Calculated properties

According to PET-OMat-S (machine-learned potential), B20 RuGe (P213) has an atomic volume of 14.6 Å³ per atom.
According to DFT-PBE, trigonal CrLiAsCl (P3m1, trigonal) has an atomic volume of 18.1 Å³ per atom.
At the SevenNet-0 (machine-learned potential) level, paraelectric LiNbO3 (R-3c) shows an atomic volume of 11.2 Å³ per atom. In experiments on LiNbO3 (R-3c), the volume is 10.29 Å³/atom (diffraction).
At the rev-vdW-DF2 level, MnBr2 (C2/m) (at 1.5 GPa) shows an atomic volume of 24.7 Å³ per atom.